Calculated properties

Crystal & Space group & System & Theory & Remark & Result & expt. \\
\hline
orthorhombic hafnium scandium niobium carbide (Hf$_2$ScNb$_5$C$_8$) & Cmmm & two solute atoms far from each other & DFT-r2SCAN & - & closest separation of the Sc atom pair 5.542 Å & - \\
HfZr2Ti3Sn3 & Amm2 & - & DFT (LDA) & doubtful: it includes the strain energy of another functional's geometry & ΔE$_{mix}$ vs. P$\bar{6}$2m ZrTiSn and P$\bar{6}$2m HfTiSn 0.176 meV atom⁻¹ & - \\
MgCu2SiS4 & Pmn21 & Ni substituting for Si, 1 in 4 & B1WC & - & theoretical widest band gap in the vicinity of the Fermi level 1.671 eV; theoretical electronic gap between occupied and empty levels 0.000 eV; total magnetization of the cell 2 Bohr magnetons; maximum local spin moment 1.326 Bohr magnetons & undoped MgCu2SiS4 (Pmn21): band gap 3.2 eV (powder, UV/Vis/NIR diffuse reflectance) \\
A15 IrMo$_3$ & - & Pb replacing Ir, substituted fraction x = 1/8 & DFT-r2SCAN & - & near-Fermi-level density of states (DOS, window half-width ≈ 0.4 eV) 0.990 states/eV per atom & - \\
Ga6Sn & P4/nbm & (100) surface, 8.6 Å film & DFT-r2SCAN & doubtful & near-Fermi-level density of states (DOS, window half-width ≈ 0.2 eV) 0.360 states/eV per atom & - \\
trigonal yttrium palladium zinc silicide (Y$_3$PdZn$_3$Si$_2$) & P31m & neutral Zn monovacancy, 27-atom supercell, elemental reference states & DFT-HSE06 & doubtful: it includes the strain energy of another functional's geometry & defect formation energy 1.74 eV & - \\
monoclinic As$_2$O$_3$ (diarsenic trioxide) & C2 & nanosheet, 2-layer slab & HSE12s & - & conduction band minimum below the vacuum level 1.71 eV & - \\
monoclinic PtZrSSe$_3$ & Pm & - & r2SCAN+D3(BJ)-ATM & - & ΔH$_f$ -0.98 eV atom⁻¹ & - \\
rocksaline MoMgN$_2$ & - & Te replacing Mo, substituted fraction x = 1/8 & r2SCAN+rVV10 & - & substitution energy E$_{sub}$ 8.38 eV & - \\
(001)-oriented orthorhombic La$_3$PSe$_2$ surface & Immm & slab thickness = 19.2 Å & r2SCAN+SOC & - & surface energy 0.79 J/m^2 & - \\
orthorhombic potassium gallium antimonide (KGaSb$_4$) & Pnma & neutral Sb monovacancy (site 3 of 4), 48-atom simulation cell & DFT-r2SCAN & - & avg. 1NN radial relaxation around the defect (+ outward, − inward) -0.313 Å; maximum atomic displacement in the host lattice 0.659 Å & - \\
monoclinic calcium iron nitride (Ca$_2$FeN$_2$) & C2/m & (001) surface plane, slab thickness = 22.5 Å & SevenNet-0 (machine-learned potential) & not the ground state & surface energy 0.70 J/m^2 & - \\
monoclinic Sn$_3$TaS$_4$Se$_4$ & Pm & nanosheet, 1L & rVV10 & - & ΔH$_f$ -0.44 eV atom⁻¹ & - \\
tetragonal sodium lithium telluride (NaLiTe) & P4/nmm & - & PET-OMAD-S (machine-learned potential) & - & frequency of the lowest Γ-point optical mode (negative values denote imaginary frequencies) 68.56 cm⁻¹ & - \\
Sr6SiSn2 & P31m & neutral Sn vacancy, 27-atom cell & DFT-r2SCAN & - & avg. 1NN radial relaxation around the defect (+ outward, − inward) 0.065 Å; maximum atomic displacement in the host lattice 0.371 Å & - \\
Co11PbSi4 & Pm-3m & - & DFT (LDA) & - & maximum local spin moment 1.266 Bohr magnetons; magnetocrystalline anisotropy energy E$_{MCA}$ (positive favors an easy axis) 0.000 meV atom⁻¹; magnetocrystalline anisotropy constant K (K > 0 for an easy axis) 0.000 MJ/m³; orbital magnetic moment of the most magnetic element 0.063 Bohr magnetons & - \\
trigonal In$_4$P$_2$AsSb & P3m1 & neutral In monovacancy (next to 3 P and 1 Sb), 32-atom simulation cell & WC & doubtful & total magnetization of the cell 1.002 Bohr magnetons & - \\
tetragonal Co$_4$Ca$_2$Ge$_3$P & P4mm & - & DFT-r2SCAN & - & near-Fermi-level density of states (DOS, window half-width ≈ 0.4 eV) 0.486 states/eV per atom; spin polarization near E$_F$ 13.78 %; maximum local spin moment 0.541 Bohr magnetons & - \\
(10$\bar{1}$0)-oriented trigonal Ta-Mo compound Ta$_5$Mo surface & P$\bar{3}$m1 & slab thickness = 12.0 Å & DFT-r2SCAN & - & surface energy 3.09 J/m^2 & - \\
monoclinic V$_2$LiNaSe$_3$S & C2/m & - & DFT-PBEsol & doubtful: the gap is so narrow that the bands may be inverted & directional harmonic mean hole mass ⟨1/m$_h$*⟩⁻¹ 1.188 m_0 & - \\
(100)-oriented tetragonal Ti-Pt-In compound Ti$_2$Pt$_2$In surface & P4/mbm & slab thickness = 11.0 Å & DFT-HSE06 & - & near-Fermi-level density of states (DOS, window half-width ≈ 0.2 eV) 0.578 states/eV per atom & - \\
(11$\bar{2}$0)-oriented trigonal ZrHf$_2$C$_2$N surface & P3m1 & slab thickness = 9.8 Å & DFT (LDA) & - & theoretical band-gap energy 0.00 eV & - \\
cubic potassium vanadium bromide (K$_2$VBr$_6$) & Fm$\bar{3}$m & neutral K monovacancy, 36-atom simulation cell & DFT-HSE06 & - & total magnetization of the cell 3.159 Bohr magnetons; maximum local spin moment 1.113 Bohr magnetons & - \\
(110)-oriented rock-salt tin(II) selenide surface & Fm$\bar{3}$m & slab thickness = 12.6 Å & revTPSS & - & surface energy 0.29 J/m^2 & - \\